First-principles data

Calculations on tetragonal ScPdNS [P4/mmm] with mBEEF yield an electronic density of states near the Fermi level (within about 0.2 eV) of 0.249 states/eV per atom and a mean carrier speed at the Fermi energy of 8.775 10⁵ m/s. Calculations on tetragonal MnAu₅Al [P4/mmm] with PBEsol+SOC yield an electronic density of states near the Fermi level (within about 0.4 eV) of 0.385 states/eV per atom, a highest spin magnetic moment among all atomic sites of 4.070 μ_B and a max. abs. orbital moment on a single atom of 0.025 μ_B. With PBEsol, we obtain for scheelite-type barium tungstate [I4₁/a] (+6.75% shear strain between [001] and [110]) an E_strain of 6.227 meV atom⁻¹ and a shear stress of 1.768 GPa. Calculations on triclinic C₁₄H₁₆Cu₂N₈S₄ [P1̄] (at 1.5 GPa) with r²SCAN+D3(BJ) yield a d_max from C to its first coordination shell of 1.436 Å and a volumetric change of -7.798 %. With PBEsol, we obtain for tetragonal UCoGa₅ [P4/mmm] (+0.5% biaxial strain in the (001) plane) an electronic density of states near the Fermi level (within about 0.2 eV) of 0.629 states/eV per atom, an E_strain of 0.558 meV atom⁻¹ and an average of the two in-plane principal stresses (tension taken as positive) of 1.118 GPa. Calculations on alpha-iron (+1% biaxial strain in the (110) plane) with MACE-MPA-0 (machine-learned potential) yield a volume of 12.1 Å^3/atom. In the lab, unstrained Fe (Im-3m) shows a volume of 11.70 Å³/atom (8 K, diffraction). With BLYP, we obtain for monoclinic Si₂BGe [C2/m] (on the lattice of Si2CGe) a mean carrier speed at the Fermi energy of 7.546 10⁵ m/s. With r2SCAN, we obtain for Ta6CrMo5 [Immm] an electronic density of states near the Fermi level (within about 0.4 eV) of 0.810 states/eV per atom, a modulus of rigidity (Hill average) of 72.43 GPa, a Hill-averaged Young's modulus of 197.3 GPa, an isotropic Poisson ratio (VRH) of 0.362, a longitudinal sound velocity vl (polycrystalline) of 4.940 km/s and a transverse acoustic velocity vT in polycrystalline form of 2.299 km/s. Calculations on tetragonal VCo₂Ga [P4/mmm] (P4/mmm order with 67% unlike pairs) with PBEsol yield a mass per unit volume of 8.602 g cm⁻³ and a mean nearest-neighbor separation of 2.464 Å. Calculations on full-Heusler VFe₂Al (-0.5% biaxial strain in the (001) plane) with LDA (remark: without LO-TO splitting) yield an ω_max(Γ) of 401 cm^-1. Calculations on FeS2I [C2/m] with SOGGA yield a magnetic moment of 0.00 μ_B/atom. Calculations on Ti2NbMoSe8 [Cm] (+1.5% biaxial strain in the (100) plane) with r²SCAN+rVV10 yield a magnetic moment of 0.22 μ_B/atom.